DFT results

formula; symmetry; case; experimental value; method; remark; result
AgNbO3; Pbcm; -; volume = 12.15 Å³/atom (292 K, diffraction); RPBE; -; volume per atom 13.2 Å^3/atom
orthorhombic EuF3; -; -; -; rev-vdW-DF2; -; total magnetic moment per atom 1.50 μ_B/atom
thiospinel MnCr2S4; -; -; ordered moment = 4.7 μB (for Mn, at 4.2 K, by neutron diffraction), ordered moment = 3 μB (powder, for Cr, 4.2 K, neutron diffraction); BLYP; -; "Mn spin magnetic moment m_s 3.94 μ_B; Cr spin magnetic moment m_s 2.60 μ_B"
K2CuIn3Se6; C2/c; -; -; vdW-DF3-opt2; -; calculated direct band gap 0.63 eV
HgTe; F-43m; -; bulk modulus = 42.3 GPa (zincblende); revTPSS; -; bulk modulus B 38 GPa
BiCu3S3; P212121; on the r2SCAN structure; BiCu3S3 (P212121): smallest direct gap = 1.18 eV (film, 80 K, optical absorption onset); HSE06 with spin-orbit coupling; -; calculated direct band gap 1.41 eV
spinel ZnCr2O4; -; -; -; PBEsol+U; on the crystal relaxed again in that; static relative permittivity 9.6
monazite-type CePO4; -; -; volume = 12.48 Å³/atom (diffraction); r²SCAN+D3; -; volume per atom 12.5 Å^3/atom
NaV2O4; C2/c; -; -; r²SCAN+D4; -; "a 11.659 Å; unit-cell parameter b 5.750 Å; c lattice constant 5.054 Å; unit cell parameter beta 107.44 degrees"
BaZnF4; Cmc2_1; -; -; AM05; -; "modulus of elasticity in shear (isotropic) 23.7 GPa; polycrystalline elastic modulus E 62.7 GPa; polycrystalline Poisson's ratio ν 0.323; stiffness matrix element C11 128 GPa; stiffness matrix element C12 42.7 GPa; stiffness matrix element C13 63.5 GPa"
barite (BaSO4); -; -; -; LDA; -; electronic contribution to the dielectric constant 3.00
Ce3Al; P6_3/mmc; -; -; LDA; -; Ce spin magnetic moment m_s 0.00 μ_B
CeRh3; Pm-3m; -; volume = 16.28 Å³/atom (diffraction); PBEsol; -; volume per atom 16.0 Å^3/atom
Heusler Ni2HfGa; -; -; -; r²SCAN+D4; -; E_form -0.55 eV atom⁻¹
half-Heusler TiNiSn; F-43m; -; bulk modulus = 124.9 GPa; AM05; -; bulk modulus B 139 GPa
Tl2CeP2S7; P2_1/c; -; -; vdW-DF-cx; -; E_form -0.75 eV atom⁻¹
high-temperature GeS2; -; -; volume = 25.78 Å³/atom (diffraction); vdW-DF2; -; volume per atom 28.6 Å^3/atom
rock-salt RbI; Fm-3m; -; optical gap = 5.7 eV (lowest absorption peak); r2SCAN; -; calculated E_g 4.45 eV
perovskite DyFeO3; -; -; -; revPBE+D3; "in its own antiferromagnetic order; 4f moments left out"; total magnetic moment per atom 0.00 μ_B/atom
antifluorite K2Se; -; -; -; r2SCAN; -; calculated direct band gap 2.67 eV
cubic BAs; -; -; zone-centre TO phonon = 695 cm⁻¹ (zinc blende, Raman scattering); RPBE; -; zone-center transverse-optic mode frequency ω_TO 670 cm-1
KBO2; R-3c; -; formation enthalpy = -2.543 eV/atom (298.15 K); vdW-DF3-opt2; -; E_form -2.44 eV atom⁻¹
iridarsenite (IrAs2); -; -; a = 6.055, b = 6.072, c = 6.159 Å (powder, on the paper's own axes); vdW-DF3-opt2; -; "a 6.107 Å; unit-cell parameter b 6.119 Å; c lattice constant 6.213 Å; unit cell parameter beta 113.12 degrees"
Cs2AgVS4; Fddd; on the r2SCAN+rVV10 structure; -; DD-RSH-CAM with spin-orbit coupling; -; calculated direct band gap 3.86 eV